DFT results

The (100) surface of TeO2 (Fdd2) (9.7 Å film) was studied in HSE06, where its calculated smallest direct gap equals 4.191 eV. Measurements on bulk TeO2 (alpha-TeO2 (paratellurite), P41212) find a smallest direct gap of 3.79 eV (powder, diffuse reflectance spectroscopy).

A neutral Ti interstitial in ScHf2Zr4Ti (P4/mmm) (32-atom cell, from the pure elements) was studied in PET-MAD-S 1.6 (machine-learned potential), where its E_f equals 1.84 eV.

Pt substituting for Ir in Ir2Rh7 (P-31m) (1 in 6) was studied in HSE06, where its mean density of states in a window of roughly ±0.4 eV centred on E_F equals 0.913 states/eV per atom.

Zn2Au2Pt3Pd (I4mm, no. 107) was studied in PET-OMat-S (machine-learned potential), where its atomic volume equals 15.6 Å³ per atom.

Within MS-PBEl, the (100) AuAgRb2H6 surface (I4/mmm, no. 139) (11.7 Å film) is found to have an ionization energy of 4.65 eV.

A neutral copper vacancy defect (4-fold site) in Cu4LaCa2Si4 (Immm, no. 71) (33-atom cell) was studied in OFR2, where its mean density of states in a window of roughly ±0.4 eV centred on E_F equals 0.458 states/eV per atom.

The (110) surface of Ti2TaNbC4 (P4mm) (4.4 Å film) was studied in GAM (remark: doubtful: it includes the strain energy of another functional's geometry), where its γ_surf equals 1.47 J/m².

The (10-10) surface of Sc2AuAl3 (P63/mmc) (4.6 Å film) was studied in BEEF-vdW, where its WF equals 3.81 eV.